Calculated properties

formula & symmetry & system & theory & remark & result & observed \\
\hline
CsRbCdZnF6 & F-43m, No. 216 & - & r2SCAN & - & energy of formation -2.76 eV/atom & - \\
ordered PbS0.5Se0.5 & I41/amd, No. 141 & at 2 GPa & r2SCAN & - & lattice constant a 6.014 Å; lattice constant c 12.01 Å; density 8.036 g/cm³; mean distance to the nearest neighbour 2.951 Å & - \\
Pb4Ge2SeTe5 & P3m1, No. 156 & - & HSE06 & - & computed band gap 0.83 eV & - \\
beta-Cr2N & P-31m, No. 162 & - & HSE06 & - & volume 9.2 Å³/atom & volume 9.97 Å³/atom (diffraction) \\
Ca2Rh2Hg & Immm, No. 71 & - & PET-OMAD-S (machine-learned potential) & - & lowest optical phonon at the zone centre (negative if imaginary) 67.45 cm⁻¹ & - \\
Ti2GaC & R3m, No. 160 & - & r2SCAN & - & energy of formation -0.86 eV/atom & - \\
MgCuPdZn & F-43m, No. 216 & - & r2SCAN-L & - & energy of formation -0.35 eV/atom & - \\
Ti2GeC & R3m, No. 160 & - & HSE06 & - & computed band gap 0.00 eV & Ti2GeC (P63/mmc): band gap 0 eV (a metal, no gap) \\
MgCd3S2Te2 & Fmm2, No. 42 & - & HLE16 & - & mean electronic relative permittivity 4.861; long-wavelength refractive index (mean over directions) 2.205 & - \\
BeZn2O3 & Imm2 & - & PBEsol & - & volume 9.9 Å³/atom & - \\
AuCrSe2 & R3m & - & r2SCAN+rVV10 & - & energy of formation -0.42 eV/atom & - \\
HfPdGeSi & Pmn21, No. 31 & using the TiPdGeSi cell parameters & r2SCAN & without LO-TO splitting & top optical phonon 395 cm-1 & - \\
ordered Hf0.5Ti0.5Si & Amm2, No. 38 & - & r2SCAN & - & phonon-limited resistivity at 300 K 15.7 μΩ cm & - \\
HfTiTa2Ge2 & I4mm & - & PBEsol+DMFT & - & largest lasting moment of a d shell in the paramagnet 0.082 μB; largest instantaneous moment of a d shell 1.618 μB; mass enhancement of the quasiparticles 1.063 & - \\
BaMgTe2 & R-3m & - & PET-MAD-S 1.6 (machine-learned potential) & - & elastic constant C44 24.38 GPa; Poisson's ratio (Hill average) 0.291; longitudinal speed of sound in a polycrystal 3.639 km/s; transverse speed of sound in a polycrystal 1.975 km/s; elastic Debye temperature 202.6 K & - \\
TiZn2Al & P4/mmm & - & HSE06 & - & elastic constant C13 66.21 GPa; elastic constant C33 184.7 GPa; elastic constant C44 87.65 GPa; Poisson's ratio (Hill average) 0.214; longitudinal speed of sound in a polycrystal 6.112 km/s; transverse speed of sound in a polycrystal 3.688 km/s & - \\
Cu2GaAlSe4 & I-4, No. 82 & - & RS-DDH & - & computed band gap 1.63 eV & CuAl0.5Ga0.5Se2 (alloy): band gap 2.21 eV (single crystal, 10 K, from A exciton series, wavelength-modulated reflectivity) \\
ordered Rb0.5K1.5Po & P-4m2, No. 115 & - & r2SCAN+D3(BJ)-ATM & doubtful & hole mass (harmonic mean over directions) 2.505 m_e & - \\
Mg6In2C & P4/mmm, No. 123 & - & r2SCAN+rVV10 & - & energy of formation -0.05 eV/atom & - \\
Ag2La3In & P4/mmm, No. 123 & - & PBEsol & - & computed band gap 0.00 eV & - \\
Ga4CO4 & I-4 & +1% uniaxial strain along [110] & B1WC & - & computed band gap 3.36 eV & - \\
SrCd5 & P6/mmm & - & PBEsol & - & energy of formation -0.19 eV/atom & - \\
LiAgPb2Br6 & R3, No. 146 & - & TASK & - & mean electron mass 1.16 m_e & - \\
Au4AgIn & C2/m & - & LDA & - & density of states within about 0.2 eV of the Fermi level 0.306 states/eV per atom & - \\